According to r²SCAN+rVV10, CuAu-I In$_{0.5}$Al$_{0.5}$As has a volume of 25.2 Å³/atom.
According to r²SCAN, PbSnO3 [R-3] has a volume of 17.4 Å³/atom. When PbSnO3 (Fd-3m) is measured, the volume is 15.39 Å³/atom (diffraction).
According to r²SCAN, Pd$_8$Ge [I4/mmm] has a volume of 14.8 Å³/atom.
According to r²SCAN, NaSiBO$_4$ [P1] has a volume of 10.2 Å³/atom. Experiment gives NaSiBO4 (P63) a volume of 10.25 Å³/atom (diffraction).
At the r²SCAN+U level, TaWO$_5$ [C2/c] shows a volume of 12.2 Å³/atom.
According to r²SCAN, CaPb$_3$ [Pm$\bar{3}$m] has a volume of 29.7 Å³/atom. In experiments on it, the volume is 29.25 Å³/atom (diffraction).
According to r²SCAN+D4, Bi$_3$MoO$_6$Cl$_3$ [C2/m] has a volume of 17.3 Å³/atom.
At the HSEsol level, BaMg$_{16}$Zn$_{15}$Te$_{32}$ [C2] shows a volume of 31.1 Å³/atom.
According to r²SCAN+D4, Hf$_7$Te$_8$ [P4mm] has a volume of 27.1 Å³/atom.
At the r²SCAN+rVV10 level, AsS$_3$ [P1] shows a volume of 26.0 Å³/atom.
According to r²SCAN, Li6SbAs [I41/amd] has a volume of 15.9 Å³/atom.
At the r²SCAN level, Dy12TiSi11O41 [Cm] shows a volume of 13.3 Å³/atom.
At the r²SCAN level, ordered Hf$_{0.5}$Zr$_{0.5}$O$_2$ [P$\bar{1}$] shows a volume of 11.6 Å³/atom.
At the r²SCAN level, Sr$_6$Ce$_2$O$_9$ [C2/m] shows a volume of 17.0 Å³/atom.
At the HSE06 level, Ba$_4$Al$_6$O$_{13}$ [I$\bar{4}$3m] shows a volume of 17.5 Å³/atom.
According to r²SCAN+rVV10, ZnAuF$_7$ [Pmma] has a volume of 13.9 Å³/atom.
At the r²SCAN+rVV10 level, AlIrCl$_6$ [P2/c] shows a volume of 22.1 Å³/atom.
According to r²SCAN+U+rVV10, Cu18O17(O2) [P1] has a volume of 10.3 Å³/atom.
At the r²SCAN+rVV10 level, Sn$_5$O$_6$ [P2$_1$/c] shows a volume of 17.2 Å³/atom.
According to r²SCAN, MnGaO$_3$ [C2/m] has a volume of 11.0 Å³/atom.
At the r²SCAN level, MoFe4Ge4 [I4/m] shows a volume of 14.9 Å³/atom.
According to r²SCAN, TbHoIn$_2$O$_6$ [Pmc2$_1$] has a volume of 12.9 Å³/atom.
At the r²SCAN level, CaTbGe3 [Pmmn] shows a volume of 22.6 Å³/atom.
According to PBEsol, Ti4GaGe3Sb3Te [P-4m2] has a volume of 18.4 Å³/atom.